BaSn3 (P63/mmc): calculated and measured properties

### Lattice constant a
| source | value | notes |
|---|---|---|
| LDA | 7.141 Å | calculated |
| PBEsol | 7.217 Å | calculated |
| r2SCAN | 7.367 Å | calculated |
| measured | 7.254 Å | hexagonal, single crystal, X-ray diffraction |

### Volume
| source | value | notes |
|---|---|---|
| PBE+D3(BJ) | 31.79 Å³/atom | calculated |
| r2SCAN | 32.31 Å³/atom | calculated |
| PET-OMAD-S (machine-learned potential) | 30.64 Å³/atom | calculated |
| r2SCAN+rVV10 | 31.52 Å³/atom | calculated |
| PBE | 32.42 Å³/atom | calculated |
| MACE-MPA-0 (machine-learned potential) | 32.37 Å³/atom | calculated |
| PBEsol | 30.49 Å³/atom | calculated |
| the RPA on the volume (on r2SCAN's orbitals) | 30.91 Å³/atom | calculated |
| LDA | 29.44 Å³/atom | calculated |
| measured | 30.93 Å³/atom | 120 K, diffraction |

### Band gap
| source | value | notes |
|---|---|---|
| PBEsol | 0.00 eV | calculated |
| LDA | 0.00 eV | calculated |
| r2SCAN+rVV10 | 0.00 eV | calculated |
| PBE | 0.00 eV | calculated |
| LDA (VWN) | 0.00 eV | calculated |
| r2SCAN | 0.00 eV | calculated |
| PBE+D3(BJ) | 0.00 eV | calculated |
| measured | 0 eV | metallic, no gap |

### Lattice constant c
| source | value | notes |
|---|---|---|
| LDA | 5.333 Å | calculated |
| PBEsol | 5.388 Å | calculated |
| r2SCAN | 5.528 Å | calculated |
| measured | 5.5 Å | hexagonal Ni3Sn type, 300 K, X-ray diffraction |
| measured | 5.487 Å | hexagonal, single crystal, 300 K, single-crystal X-ray diffraction |
| measured | 5.469 Å | 120 K, diffraction |

### Formation energy
| source | value | notes |
|---|---|---|
| PBE+D3(BJ) | -0.5 eV/atom | calculated |
| r2SCAN | -0.494 eV/atom | calculated |
| r2SCAN+rVV10 | -0.541 eV/atom | calculated |
| MACE-MPA-0 (machine-learned potential) | -0.467 eV/atom | calculated |
| PET-OMAD-S (machine-learned potential) | -0.522 eV/atom | calculated |
| LDA | -0.557 eV/atom | calculated |
| PBEsol | -0.528 eV/atom | calculated |
| PBE | -0.474 eV/atom | calculated |
| measured | -46.5 kcal/mol, or -0.504 eV/atom | formation enthalpy, 298 K |
| measured | -189 kJ/mol, or -0.49 eV/atom | formation enthalpy, from Ba and grey Sn |
| measured | -194.6 kJ/mol, or -0.5042 eV/atom | formation enthalpy |

### Resistivity at 300 K
| source | value | notes |
|---|---|---|
| PBEsol with spin–orbit coupling | 35 μΩ cm | calculated |
| PBEsol | 31.37 μΩ cm | calculated |
| r2SCAN | 41.39 μΩ cm | calculated |
| measured | 200 μΩ cm | single crystal, 300 K, four-probe |